Computed values

r²SCAN run on Pd2Si (I4/mmm) finished: atomic volume = 15.3 Å³ per atom [observed: Pd2Si (P-62m): volume 13.94 Å³/atom (diffraction)]
r²SCAN+rVV10+SOC run on Rh4Sn3Pb5 (P-43m), -1.2% uniaxial strain along [110] finished: atomic volume = 22.7 Å³ per atom